DFT results

## WSeTe (P-6m2, no. 187), +1.5% biaxial strain in the (0001) plane
r2SCAN+D3(BJ) results
directional harmonic mean hole mass ⟨1/m<sub>h</sub>*⟩⁻¹: 0.595 m_0
strain energy E<sub>s</sub>: 6.379 meV per atom
average of the two in-plane principal stresses (tension taken as positive): 2.869 GPa

## Cd<sub>3</sub>Se<sub>2</sub>Te (Cmc2<sub>1</sub>, no. 36), -2% biaxial strain in the (010) plane
DFT (PBEsol) results
strain energy E<sub>s</sub>: 6.628 meV per atom
average of the two in-plane principal stresses (tension taken as positive): -1.651 GPa

## InAgS (Cmme, no. 67)
PET-MAD-S 1.6 (machine-learned potential) results
ΔE<sub>f</sub>: -0.05 eV per atom

## kochkarite (PbBi<sub>4</sub>Te<sub>7</sub>), +2.4% uniaxial strain along [11-20], other dimensions held
PBE+D3(BJ) results
remark: doubtful: the gap is so narrow that the bands may be inverted
electron effective mass m*: 0.11 m_0
measured: PbBi4Te7 (P-3m1): electron mass = 0.29 m_e (298 K, effective carrier mass, strongly degenerate n-type, plasma-edge reflectivity)

## GeSnSeTe (P-6m2, no. 187)
DFT-LDA results
mean density of states in a window of roughly ±0.2 eV centred on E<sub>F</sub>: 0.156 states/eV per atom

## Ir<sub>2</sub>PtNiSi<sub>4</sub> (Amm2, no. 38), -3.6% biaxial strain in the (010) plane, other dimensions held
DFT (PBE) results
mean density of states in a window of roughly ±0.2 eV centred on E<sub>F</sub>: 0.300 states/eV per atom

## Cr<sub>2</sub>CO (R-3m, no. 166)
DFT (PBE) results
remark: not the ground state; doubtful: it includes the strain energy of another functional's geometry
ΔE<sub>f</sub>: -0.53 eV per atom

## MgTe3 (P-421m), -2% biaxial strain in the (001) plane
PET-MAD-S 1.6 (machine-learned potential) results
remark: without LO-TO splitting
ω<sub>max</sub>(Γ): 254 cm⁻¹

## SnSi3O8 (R3m)
MACE-MPA-0 (machine-learned potential) results
volume: 19.8 Å3/atom

## B2 AlNi
DFT (PBEsol) results
mean density of states in a window of roughly ±0.2 eV centred on E<sub>F</sub>: 0.413 states/eV per atom
average Fermi velocity: 7.068 10⁵ m/s

## rock-salt GeSe (Fm-3m)
CHGNet 0.3.0 (machine-learned potential) results
volume: 22.7 Å3/atom
measured: GeSe (Pnma): volume = 22.91 Å³/atom (diffraction)

## Ga<sub>2</sub>PSb (P-4m2, no. 115), +3% biaxial strain in the (001) plane, other dimensions held
PBE+D3(BJ) results
remark: without LO-TO splitting
ω<sub>max</sub>(Γ): 305 cm⁻¹

## YNbO<sub>4</sub> (P-4m2, no. 115), at 15 GPa
r2SCAN meta-GGA results
directional harmonic mean hole mass ⟨1/m<sub>h</sub>*⟩⁻¹: 1.341 m_0

## PbPt2O3 (Cmmm)
MACE-MPA-0 (machine-learned potential) results
softest optical mode frequency at q = 0 (negative if unstable): -286.1 cm⁻¹

## CsGeI2Br (Pmmm), +1% uniaxial strain along [100]
DFT (PBE) results
volume: 40.9 Å3/atom

## CoAgAl2 (P4mm)
DFT-LDA results
mean density of states in a window of roughly ±0.2 eV centred on E<sub>F</sub>: 0.557 states/eV per atom
average Fermi velocity: 3.748 10⁵ m/s
spin polarization around the Fermi energy: -22.18 %
largest on-site spin moment: 0.592 Bohr magnetons

## β-MoSi<sub>2</sub> (P6<sub>2</sub>22, no. 180)
PET-OMat-S (machine-learned potential) results
G<sub>Hill</sub>: 136.9 GPa
Hill-averaged Young's modulus: 333.8 GPa
c<sub>11</sub>: 381.4 GPa
c<sub>12</sub>: 74.38 GPa
c<sub>13</sub>: 126.1 GPa
c<sub>33</sub>: 370.8 GPa
measured: MoSi2 (I4/mmm): Young's modulus = 407 GPa (ceramic, 5% porosity); MoSi2 (tetragonal, I4/mmm): shear modulus = 164.8 GPa (sample density 5.991 g/cm3, about 96% dense)

## Si<sub>2</sub>GeSn (P3m1, no. 156)
DFT (PBEsol) results
ΔE<sub>f</sub>: 0.11 eV per atom

## FeGe<sub>2</sub>SeTe<sub>2</sub> (P3m1, no. 156)
MACE-MPA-0 (machine-learned potential) results
remark: not the ground state
ΔE<sub>f</sub>: 0.00 eV per atom

## Sn<sub>5</sub>SiGe<sub>6</sub> (P3m1, no. 156), -3% biaxial strain in the (11-20) plane, other dimensions held
DFT-LDA results
remark: doubtful
strain energy E<sub>s</sub>: 23.00 meV per atom

## Eu<sub>2</sub>ZnP<sub>2</sub> (Cmc2<sub>1</sub>, no. 36)
PBE+U results
total magnetic moment per atom: 2.80 μB per atom

## SiGe (R3m, no. 160), +1% biaxial strain in the (0001) plane, other dimensions held
r2SCAN meta-GGA results
remark: without LO-TO splitting
ω<sub>max</sub>(Γ): 456 cm⁻¹
measured: Si0.5Ge0.5 (diamond-type random alloy, Fd-3m): highest zone-centre phonon = 490 cm⁻¹ (film, 300 K, Raman scattering)

## WHfO<sub>4</sub> (I-4m2, no. 119), at 5 GPa
DFT (PBEsol) results
volume: 11.9 Å3/atom

## TaTiO<sub>4</sub> (Cmmm, no. 65)
DFT (PBE) results
mean density of states in a window of roughly ±0.2 eV centred on E<sub>F</sub>: 0.522 states/eV per atom
spin polarization around the Fermi energy: 58.74 %
largest on-site spin moment: 0.508 Bohr magnetons